Simulation summary

[r2SCAN+D3(BJ)] AgP2BiSe6 in R-3, rhombohedral, ultrathin sheet, 1 monolayer: theoretical electronic band gap = 1.87 eV [experimental value: AgP2BiSe6 (R-3): band gap 1.6 eV (an indirect gap, at 20 K, by optical transmission, on a thin flake)]
[HSE06@PBE] cubic SrF2 in Fm-3m, (111) surface, 13.5 Å film: theoretical electronic band gap = 8.34 eV
[PBEsol0] Pb4Sn2Sb2O13 in Imm2: theoretical electronic band gap = 3.01 eV
[HSE06@PBE] Cs2BrCl in R-3m, (11-20) surface, 7.5 Å film: theoretical electronic band gap = 4.86 eV
[DFT-PBEsol] TiGeSi in C2/c, (001) surface, 6.5 Å film: theoretical electronic band gap = 0.00 eV
[DFT-PBE] β-gallia, (100) surface plane, 17.9 Å slab: theoretical electronic band gap = 2.28 eV [experimental value: bulk Ga2O3 (β, C2/m): optical gap 4.7 eV (single crystal, (100) face, UV transmission)]
[RPBE] AlGaO3 in R3c, rhombohedral, (11-20) surface plane, 7.3 Å slab: theoretical electronic band gap = 2.35 eV [experimental value: AlGaO3 (alloy, R-3c): band gap 6.45 eV (film, XPS energy-loss onset)]
[DFT-PBEsol] ordered Zr0.75Ti0.25Se2, ultrathin sheet: theoretical electronic band gap = 0.00 eV
[RPBE] wurtzite copper monochloride, (11-20) surface plane, 5.6 Å slab: theoretical electronic band gap = 2.21 eV [experimental value: bulk CuCl (F-43m): band gap 3.5 eV (direct)]
[DFT-PBE] simple cubic Bi in Pm-3m: theoretical electronic band gap = 0.00 eV [experimental value: Bi (phase not stated): band gap 0.8 eV (monolayer, planar honeycomb bonded to SiC(0001), topologically nontrivial gap)]
[DFT-HSE06] ordered HgSe0.5Te0.5 in P3m1, trigonal, (11-20) surface plane, 9.1 Å slab: theoretical electronic band gap = 1.33 eV
[rev-vdW-DF2] ZrHf2S4Se2 in C2/m, monoclinic, ultrathin sheet, 2 monolayers: theoretical electronic band gap = 0.75 eV
[DFT-PBE] ordered YTa0.5Nb0.5O4 in P1, triclinic: theoretical electronic band gap = 2.77 eV
[DFT-PBEsol] IrPd in P4/mmm, (110) surface, 3.9 Å film: theoretical electronic band gap = 0.00 eV
[HSE03] diamond-cubic Ge in Fd-3m, (001) surface, 13.0 Å film, hydrogen-capped: theoretical electronic band gap = 1.23 eV
[HSE06@PBE] ordered In0.5Ga0.5N in I-42d, tetragonal: theoretical electronic band gap = 1.27 eV [experimental value: In0.5Ga0.5N (alloy, wurtzite, P63mc): band gap 1.75 eV (film, 295 K, optical absorption)]
[HSE06@PBE] W3S5Te in Cm, monoclinic, ultrathin sheet, 2 monolayers: theoretical electronic band gap = 1.51 eV
[DFT-r2SCAN] NiPtCo2Si4 in Pm, monoclinic: theoretical electronic band gap = 0.00 eV
[DFT-PBE] cubic gallium mononitride, (110) surface plane, 6.4 Å slab: theoretical electronic band gap = 1.73 eV [experimental value: bulk GaN (zincblende, F-43m): band gap 3.3 eV (0 K, direct)]
[DFT-r2SCAN] D022-TiGa3 in I4/mmm, (100) surface, 3.8 Å film: theoretical electronic band gap = 0.00 eV [experimental value: bulk TiGa3 (tetragonal, I4/mmm): band gap 0 eV (a metal, no gap)]
[SCAN] Al3Ag2Co2 in Cm, monoclinic, (010) surface plane, 5.7 Å slab: theoretical electronic band gap = 0.00 eV
[PBE+D3(BJ)] Ga2TeSe in R3m: theoretical electronic band gap = 0.31 eV [experimental value: GaTe0.5Se0.5 (alloy, monoclinic, C2/m): band gap 1.8 eV (nanostructure, photoluminescence)]
[DFT-PBEsol] SnGe2Te3 in Cm, monoclinic: theoretical electronic band gap = 0.21 eV
[DFT-r2SCAN] MgCd3O4 in Amm2, (010) surface, 8.6 Å film: theoretical electronic band gap = 1.05 eV